Calculated properties

hybrid DFT (HSE06) gives a substitutional Ir impurity at the Ta site in GdTaO4 (P2/c) (on 1 of 4 sublattice sites) a calculated largest E_g near the Fermi energy of 1.605 eV, a calculated E_LUMO − E_HOMO of 1.530 eV, a total magnetic moment per cell of 30 μ_B and a maximum atom-resolved spin moment of 6.944 μ_B.
hybrid DFT (HSE06) gives Ba3V2O8 (R-3m) a calculated largest E_g near the Fermi energy of 5.494 eV and a calculated E_LUMO − E_HOMO of 5.494 eV. Experimentally, Ba3V2O8 (R-3m) has an optical gap of 3.57 eV (powder, diffuse reflectance edge).